DFT results

Fe8Si in I4/mmm, (101) surface, 12.5 Å film; DFT-HSE06; computed band gap 0.00 eV
Ta2Se in P4/nmm, Au substituting for Ta (14-fold site), 1 in 16; rVV10; substitution energy 1.18 eV
CuInSn in R-3m; DFT-r2SCAN; lattice constant a 4.493 Å; lattice constant c 22.00 Å
Sc<sub>4</sub>FeCo<sub>3</sub> in Fmmm; DFT-PBEsol (remark: doubtful: it relaxed to a cell whose proportions differ from the given one's by over 8%); density of states within about 0.4 eV of the Fermi level 0.826 states/eV per atom
Zr2CuTe4 in Fd-3m, neutral Zr-on-Cu antisite, 28-atom cell; vdW-DF3-opt2; density of states within about 0.4 eV of the Fermi level 0.667 states/eV per atom
HgP2 in P43212, Te substituting for P (next to 2 P), 1 in 32; PET-MAD-S 1.6+D3(BJ) (machine-learned potential); substitution energy 0.81 eV
CoS<sub>2</sub>O<sub>6</sub>F<sub>2</sub> (cobalt(II) fluorosulfate) in P-3, two-dimensional (2D) nanosheet, 2L; SOGGA; computed band gap 0.37 eV
CsKPdH<sub>4</sub> in I-4m2, (100) slab, t<sub>film</sub> = 12.1 Å; HISS+SOC; ionization potential 5.61 eV
AgInGa<sub>2</sub> in P4/mmm, neutral In antisite on the Ag site, simulation box of 32 atoms; DFT-r2SCAN; density of states within about 0.4 eV of the Fermi level 0.347 states/eV per atom
RbAgH<sub>2</sub>Br<sub>4</sub> in I222; ωB97X; computed widest gap near the Fermi level 8.707 eV; computed gap between filled and empty levels 8.707 eV
KN<sub>3</sub> (potassium azide) in R-3m; DFT-HSE06; volume 20.9 Å³ per atom [experiment: KN3 (I4/mcm): volume = 16.62 Å³/atom (diffraction)]
ordered MgS<sub>0.2</sub>Se<sub>0.8</sub> in Immm, (010) slab, t<sub>film</sub> = 5.4 Å; r2SCAN+D3(BJ) (remark: doubtful: it includes the strain energy of another functional's geometry); surface energy 0.53 J/m²
MgHgZnS3 in Imm2, (010) surface, 8.0 Å film; HSEsol; ionization potential 6.41 eV
SrCa<sub>5</sub>HfO<sub>8</sub> in Immm; DFT (LDA) (remark: doubtful: it includes the strain energy of another functional's geometry); formation energy -3.56 eV per atom
ScPtGaAl in Cmc2<sub>1</sub>, (010) slab, t<sub>film</sub> = 9.7 Å; MACE-MPA-0 (machine-learned potential); surface energy 1.30 J/m²
Ta<sub>6</sub>Ru<sub>7</sub> in R-3m, (10-11) slab, t<sub>film</sub> = 13.1 Å; DFT-HSE06; work function 4.11 eV